First-principles data

Task: estimate the DFT (PBEsol) result for TiSn2SiO8 [P-1].
Answer: mass density 5.784 g/cm3, avg. NN distance r_NN 1.875 Å, lattice parameter a 4.641 Å, b 5.418 Å, unit cell dimension c 5.448 Å and average distance from the Si site to its 6 nearest neighbors 1.825 Å

Q: What does PET-MAD-S 1.6 (machine-learned potential) give for trigonal In6SbAs2P3 [P31m, #157]?
A: The cell volume per atom is 28 A^3/atom.

Q: What does revPBE+D3(BJ) give for trigonal Cd2MgSeTe2 [P3m1, #156]?
A: The electron band mass is 0.11 m_e.

Q: What does GFN1-xTB (tight binding) give for a free-standing 2D crystal of PtSSe (-0.8% biaxial strain in its plane)?
A: The calculated energy band gap is 1.2 eV.

Q: What does rev-vdW-DF2 give for hexagonal chromium mononitride [P-6m2, #187]?
A: The cell volume per atom is 8 A^3/atom.
As measured, CrN (Fm-3m) has a volume of 8.92 Å³/atom (diffraction).

Task: estimate the PBE0@PBE result for trigonal magnesium indium hydride MgIn2H8 [P-3m1, #164].
Answer: calculated energy band gap 4.8 eV

Q: What does DFT-LDA give for trigonal Ge2As2Te5 [P-3m1, #164]?
A: The lowest optical phonon frequency at Γ (imaginary shown as negative) is -49.74 cm-1.

Q: What does PET-OMAD-S (machine-learned potential) give for rhombohedral InGaAsBi [R3m, #160] (remark: without LO-TO splitting)?
A: The highest-frequency Γ mode without LO–TO splitting is 228 cm-1.

Task: estimate the SevenNet-0 (machine-learned potential) result for tetragonal Mg4NSbCl2 [I-4m2, #119].
Answer: E_f -0.8 eV per atom

Task: estimate the PBE+D3(BJ) result for tetragonal tin cadmium oxide SnCdO2 [P4mm, #99] (remark: doubtful).
Answer: calculated energy band gap 0.5 eV

Q: What does r2SCAN meta-GGA give for Fe3RhN [Pm-3m]?
A: The electronic density of states near the Fermi level (within about 0.2 eV) is 0.654 states/eV per atom, the spin polarization near the Fermi level is -77.99 % and the maximum local spin moment is 2.916 μ_B.

Q: What does DFT-LDA give for hexagonal ordered Si0.5Ge0.5 [P6_3/mmc, #194]?
A: The electronic density of states near the Fermi level (within about 0.2 eV) is 0.347 states/eV per atom and the average Fermi velocity is 11.70 10⁵ m/s.

Q: What does PET-MAD-S 1.6 (machine-learned potential) give for triclinic Li2BiAsF12 [P-1, #2]?
A: The E_f is -2.5 eV per atom.

Task: estimate the DFT (PBEsol) result for orthorhombic ordered HfSn0.5Ge0.5O4 [Immm, #71] (+1% biaxial strain in the (100) plane, other dimensions held).
Answer: strain energy per atom 3.161 meV/atom and mean in-plane normal stress in the tension-positive convention 4.243 GPa

Q: What does r2SCAN meta-GGA give for MnSeO4F [Pnma]?
A: The maximum local spin moment is 3.770 μ_B.

Task: estimate the DFT (PBE) result for monoclinic ruthenium titanium vanadium oxide RuTiV2O8 [Cm, #8].
Answer: magnetic moment 0.0 Bohr magnetons per atom

Task: estimate the DFT (PBEsol) result for trigonal scandium aluminum nitride ScAl2N3 [P3m1, #156] (remark: without LO-TO splitting).
Answer: highest-frequency Γ mode without LO–TO splitting 765 cm-1

Q: What does r2SCAN meta-GGA give for MgCu4Sn [F-43m] (-1% uniaxial strain along [110])?
A: The mass density is 7.756 g/cm3, the avg. NN distance r_NN is 2.593 Å, the min. Sn–1NN distance is 2.879 Å, the maximum first-shell Sn–neighbour separation r_max is 3.030 Å and the average lateral strain is 0.261 %.

Q: What does DFT (PBEsol) give for wurtzite cadmium sulphide [P6_3mc, #186]?
A: The calculated lowest direct bandgap is 0.967 eV.
Experimentally, it has a band gap of 2.4 eV (greenockite).

Task: estimate the HSE06 hybrid DFT result for a free-standing 2D crystal of cadmium tin iodide CdSnI4.
Answer: E_vac − E_CBM 3.6 eV

Task: estimate the PBE+D3(BJ) result for monoclinic ordered W0.75Mo0.25SSe [Cm, #8] (+0.8% biaxial strain in the (100) plane).
Answer: cell volume per atom 19 A^3/atom

Task: estimate the optB86b-vdW result for triclinic ordered Sn0.5Ge0.5S1.5Se0.5 [P1, #1] (-1.5% biaxial strain in the (001) plane) (remark: doubtful).
Answer: hole effective mass m_h* harmonically averaged over directions 0.930 m_e

Task: estimate the DFT (PBE) result for Y3AlN4 [R-3m] (on the lattice of Y3ScN4).
Answer: calculated energy band gap 0.5 eV

Task: estimate the r2SCAN meta-GGA result for rhombohedral lead mercury sulfide PbHgS2 [R-3m, #166].
Answer: calculated lowest direct bandgap 1.137 eV